Calculated properties

1. cubic barium tin oxide in Pm-3m, [111] axis strained uniaxially by -1%: GGA-PBEsol lattice constant a 4.121 Å, density 7.215 g/cm³, mean distance to the nearest neighbour 2.229 Å, shortest distance from Ba to its first shell of neighbours 2.902 Å, longest distance from Ba to its first shell of neighbours 2.926 Å, mean transverse strain 0.244 %; vs measured: unstrained BaSnO3 (cubic perovskite, Pm-3m): a = 4.116 Å; unstrained BaSnO3 (perovskite type, Pm-3m): density 7.232 g/cm³ (X-ray cell volume)
2. clinopyroxene MgGeO3 in C2/c, +1.5% uniaxial strain along [001]: GGA-PBE lattice constant a 9.705 Å, lattice constant b 9.011 Å, lattice constant c 5.306 Å, density 4.232 g/cm³, mean distance to the nearest neighbour 1.823 Å, shortest distance from O to its first shell of neighbours 1.729 Å; vs measured: MgGeO3 (high clinopyroxene, C2/c): a = 9.59, b = 8.923, c = 5.155 Å (40 K, X-ray powder diffraction, on the paper's own axes); unstrained MgGeO3 (ilmenite, R-3): density 4.97 g/cm³
3. Mn2SeTe in C222: GGA-PBEsol lattice constant a 5.795 Å, lattice constant b 5.971 Å, lattice constant c 5.927 Å, density 5.125 g/cm³, mean distance to the nearest neighbour 2.513 Å
4. sodium lanthanum titanate in I-42m: r²SCAN lattice constant a 5.430 Å, lattice constant c 7.820 Å, density 5.093 g/cm³, mean distance to the nearest neighbour 2.063 Å
5. SnCs2Br3I3 in R3m, biaxial ε∥ = -2%, (11-20) plane: r²SCAN lattice constant a 8.078 Å, lattice constant c 19.27 Å, density 4.521 g/cm³, mean distance to the nearest neighbour 3.005 Å, shortest distance from Br to its first shell of neighbours 2.636 Å, longest distance from Br to its first shell of neighbours 2.640 Å
6. As2AlB3N6 in P3m1, pressurized to 4 GPa: PBE+D3(BJ) lattice constant a 2.652 Å, lattice constant c 19.77 Å, density 4.046 g/cm³, mean distance to the nearest neighbour 1.713 Å, shortest distance from As to its first shell of neighbours 1.857 Å, longest distance from As to its first shell of neighbours 2.012 Å
7. Fe2AlB2 in Cmmm: GGA-PBE lattice constant a 2.915 Å, lattice constant b 11.02 Å, lattice constant c 2.853 Å, density 5.809 g/cm³, mean distance to the nearest neighbour 2.011 Å, shortest distance from Al to its first shell of neighbours 2.274 Å; vs measured: a = 2.924, b = 11.033, c = 2.87 Å (polycrystal, on the paper's own axes)
8. AlBe in P-6m2, pressurized to 6 GPa: LDA lattice constant a 2.638 Å, lattice constant c 3.885 Å, density 2.553 g/cm³, mean distance to the nearest neighbour 2.469 Å, shortest distance from Be to its first shell of neighbours 2.469 Å, longest distance from Be to its first shell of neighbours 2.638 Å
9. fluorite cadmium(II) fluoride in Fm-3m, pressurized to 1.5 GPa: r²SCAN lattice constant a 5.381 Å, density 6.413 g/cm³, mean distance to the nearest neighbour 2.330 Å, shortest distance from Cd to its first shell of neighbours 2.330 Å, longest distance from Cd to its first shell of neighbours 2.330 Å, change in volume -1.265 %; vs measured: CdF2 (CaF2 type, Fm-3m) at ambient pressure: a = 5.41 Å; CdF2 (Fm-3m) at ambient pressure: density 6.33 g/cm³ (298 K)
10. CoCl2, sheet: GGA-PBE lattice constant a 3.550 Å, mean distance to the nearest neighbour 2.442 Å, height between the outermost atoms 2.655 Å, shortest distance from Cl to its first shell of neighbours 2.442 Å, longest distance from Cl to its first shell of neighbours 2.442 Å
11. Ni3Rb2S4 in Fmmm, [010] axis strained uniaxially by -2.25%: GGA-PBEsol lattice constant a 5.861 Å, lattice constant b 9.637 Å, density 4.087 g/cm³, mean distance to the nearest neighbour 2.420 Å, shortest distance from S to its first shell of neighbours 2.171 Å, longest distance from S to its first shell of neighbours 2.187 Å; vs measured: Ni3Rb2S4 (Fmmm): a = 5.862, b = 9.937, c = 13.758 Å (on the paper's own axes)
12. SnGeSi2O8 in P3m1: r²SCAN lattice constant a 5.551 Å, lattice constant c 9.183 Å, density 2.544 g/cm³, mean distance to the nearest neighbour 1.647 Å
13. CuAgClBr in P3m1: GGA-PBEsol lattice constant a 3.972 Å, lattice constant c 6.829 Å, density 5.103 g/cm³, mean distance to the nearest neighbour 2.381 Å
14. Zr5C2N3 in R-3m, -3% biaxial strain in the (0001) plane: r²SCAN lattice constant a 3.184 Å, lattice constant c 40.94 Å, density 7.238 g/cm³, mean distance to the nearest neighbour 2.275 Å, shortest distance from C to its first shell of neighbours 2.274 Å, longest distance from C to its first shell of neighbours 2.283 Å
15. Al2AsN in Cm, +0.5% biaxial strain in the (010) plane: r²SCAN lattice constant a 12.96 Å, lattice constant b 3.548 Å, lattice constant c 6.148 Å, density 3.771 g/cm³, mean distance to the nearest neighbour 2.055 Å, shortest distance from N to its first shell of neighbours 1.890 Å
16. PdPtSi in P-62m, biaxial ε∥ = -0.5%, (0001) plane: GGA-PBE lattice constant a 6.428 Å, lattice constant c 3.691 Å, density 12.43 g/cm³, mean distance to the nearest neighbour 2.450 Å, shortest distance from Pd to its first shell of neighbours 2.534 Å, longest distance from Pd to its first shell of neighbours 2.902 Å
17. VTiO4 in P2_1/m, biaxial ε∥ = -1.5%, (100) plane: GGA-PBE lattice constant a 5.981 Å, lattice constant b 3.656 Å, lattice constant c 8.886 Å, density 2.784 g/cm³, mean distance to the nearest neighbour 1.794 Å, shortest distance from V to its first shell of neighbours 1.704 Å
18. LiCuCl2 in R-3m, at 12 GPa: r²SCAN lattice constant a 3.428 Å, lattice constant c 16.52 Å, density 4.188 g/cm³, mean distance to the nearest neighbour 2.403 Å, shortest distance from Cl to its first shell of neighbours 2.394 Å, longest distance from Cl to its first shell of neighbours 2.428 Å
19. Ca3SrSi8 in C222: r²SCAN lattice constant a 6.113 Å, lattice constant b 13.56 Å, lattice constant c 6.124 Å, density 2.830 g/cm³, mean distance to the nearest neighbour 2.573 Å, shortest distance from Sr to its first shell of neighbours 3.149 Å
20. ZrHfSe4 in P-3m1, biaxial ε∥ = +1%, (0001) plane: PBE+D3(BJ) lattice constant a 3.763 Å, lattice constant c 12.05 Å, density 6.578 g/cm³, mean distance to the nearest neighbour 2.683 Å, shortest distance from Se to its first shell of neighbours 2.679 Å, longest distance from Se to its first shell of neighbours 2.688 Å
21. InSc2N3 in C2/m, ordered, space group C2/m, 44% unlike pairs: GGA-PBEsol lattice constant a 10.56 Å, lattice constant b 3.221 Å, lattice constant c 9.077 Å, density 5.859 g/cm³, mean distance to the nearest neighbour 2.230 Å, β of the conventional cell 115.0 °
22. Zr3HfN4 in P-3m1, pressurized to 12 GPa: GGA-PBEsol lattice constant a 3.109 Å, lattice constant c 21.43 Å, density 9.405 g/cm³, mean distance to the nearest neighbour 2.235 Å, shortest distance from Hf to its first shell of neighbours 2.223 Å, longest distance from Hf to its first shell of neighbours 2.224 Å
23. Hf7Sr in Pmm2, biaxial ε∥ = +2.25%, (001) plane: GGA-PBEsol lattice constant a 3.262 Å, lattice constant b 10.48 Å, lattice constant c 5.571 Å, density 11.65 g/cm³, mean distance to the nearest neighbour 3.118 Å, shortest distance from Hf to its first shell of neighbours 3.053 Å
24. C14 Mn2Ti: GGA-PBEsol lattice constant a 4.671 Å, lattice constant c 7.724 Å, density 7.179 g/cm³, mean distance to the nearest neighbour 2.440 Å; vs measured: a = 4.82, c = 7.915 Å (diffraction)